Calculated properties

We ran LAK on ZrAgIn2 (P4/mmm) and found that its V/N is 22.2 A^3/atom.

When CaLaPdZn2 (Imm2) is calculated with HSE06 hybrid DFT, the lowest Γ-point phonon frequency excluding acoustic modes (imaginary reported as negative) is 71.89 cm^-1.

We ran DSH+SOC on In2Al3N5 (R3m) (at 10 GPa) and found that its calculated smallest valence-to-conduction band gap at the same k-point is 2.680 eV.

We ran HSE06 hybrid DFT on Be4Se3O (P-43m) (uniaxially strained by -1% along [110]) and found that its calculated bandgap energy is 2.46 eV.

When LiAgGa2S4 (I-42m) ((001) in-plane biaxial strain of +2.4%, no out-of-plane cell relaxation) is calculated with evGW0@r2SCAN, the calculated smallest valence-to-conduction band gap at the same k-point is 2.798 eV.

We ran HISS on NiSi2 (I4/mcm) and found that its V/N is 11.9 A^3/atom. In the lab, NiSi2 (Fm-3m) shows a volume of 13.17 Å³/atom (diffraction).

When HfW3 (P4/mmm) (using the HfNb3 cell parameters) is calculated with r2SCAN meta-GGA, the mean nearest-neighbor separation is 2.907 Å and the mean bond length between the W site and its 8 nearest neighbours is 2.907 Å.

When MgCuAl4 (C2/m) is calculated with r2SCAN meta-GGA, the mean bond length between the Cu site and its 12 nearest neighbours is 2.822 Å.

When tetragonal copper nitroprusside (FeCuC5N6O) (under biaxial strain of +2.4% in the (001) plane) is calculated with HSE06 hybrid DFT, the calculated bandgap energy is 4.03 eV.

We ran PET-OMAD-S (machine-learned potential) on In2PBi (I-42d) and found that its V/N is 30.8 A^3/atom.

We ran TASK on ScSn3C3N (Pm) and found that its hole eff. mass (directional harmonic avg.) is 0.337 m_e.

We ran DFT (PBEsol) on HfNbO4 (I-4m2) (P = 8 GPa) and found that its calculated bandgap energy is 0.00 eV.

We ran r2SCAN+rVV10 on PtPO2F6 (Cmmm) and found that its enthalpy of formation is -1.40 eV atom⁻¹.

When spinel MgTi2O4 (uniaxially strained by -1% along [001]) is calculated with PET-MAD-S 1.6 (machine-learned potential), the lowest Γ-point phonon frequency excluding acoustic modes (imaginary reported as negative) is 143.0 cm^-1.

We ran PET-OMAD-S (machine-learned potential) on WNbSiGe (Pmm2) (remark: without LO-TO splitting) and found that its ω_max(Γ) is 409 cm^-1.

We ran DFT-LDA on stannite Cu2HgSiTe4 (I-42m) (under biaxial strain of +3% in the (110) plane) and found that its lowest Γ-point phonon frequency excluding acoustic modes (imaginary reported as negative) is 39.39 cm^-1.

When WNi2 (P6/mmm) is calculated with DFT-LDA, the V/N is 11.7 A^3/atom.

We ran DFT (PBEsol) on Si2CN4 (Aea2) (strained +1.5% in shear between [001] and [100]) and found that its total energy per atom referenced to zero strain is 0.752 meV/atom and its τ_shear is 1.204 GPa.

We ran LC-ωPBE on MgTe (F-43m) and found that its calculated smallest valence-to-conduction band gap at the same k-point is 7.859 eV. When MgTe (F-43m) is measured, the band gap is 3.4 eV (zincblende, direct, low temperature).

We ran r2SCAN meta-GGA on LaCd3Al2 (P6/mmm) and found that its density is 6.478 g/cm³, its mean nearest-neighbor separation is 2.918 Å, its unit-cell parameter a is 5.914 Å, its c is 4.486 Å and its mean bond length between the Cd site and its 8 nearest neighbours is 2.888 Å.

We ran r2SCAN meta-GGA on Pb5S4Se (R-3m) (remark: doubtful) and found that its electron effective mass m* is 0.17 m_e.

When Ti2Fe3P2 (R3m) is calculated with TASK, the hole eff. mass (directional harmonic avg.) is 0.572 m_e.

When TaSi4C5 (P3m1) is calculated with DFT (PBEsol), the DOS within ~0.2 eV of EF is 0.278 states/eV per atom.

We ran HSE06 hybrid DFT on TaRh3 (P63/mmc) and found that its calculated bandgap energy is 0.00 eV.

When Zr2Si3C4Ge (R3m) (P = 6 GPa) is calculated with r2SCAN meta-GGA, the unit-cell parameter a is 3.385 Å, the density is 4.571 g/cm³, the mean nearest-neighbor separation is 1.979 Å and the mean bond length between the Zr site and its 4 nearest neighbours is 2.141 Å.

We ran B3PW91 on K2AgSb (Cmcm) (-1.5% uniaxial strain along [100]) and found that its calculated bandgap energy is 2.12 eV.

We ran EAM (force field) on Mo3Co (Cmmm) (remark: doubtful: it relaxed to a cell whose proportions differ from the given one's by over 8%) and found that its bulk modulus K is 202 GPa.

When MgInGa4S8 (F-43m) is calculated with HSE06 hybrid DFT, the enthalpy of formation is -0.73 eV atom⁻¹.

We ran r2SCAN+D4 on CaAlInO4 (P21/m) and found that its average high-frequency dielectric constant is 3.475 and its direction-averaged n(0) is 1.864.

When HfPt2Au (I4/mmm) is calculated with HSE06 hybrid DFT, the bulk modulus K is 220 GPa.

We ran PET-MAD-S 1.6 (machine-learned potential) on LaScRh (P4/nmm) (remark: doubtful: it relaxed to a cell whose proportions differ from the given one's by over 8%) and found that its V/N is 23.6 A^3/atom.

We ran HSE03+SOC on In4NAs3 (Pmm2) and found that its calculated bandgap energy is 0.00 eV.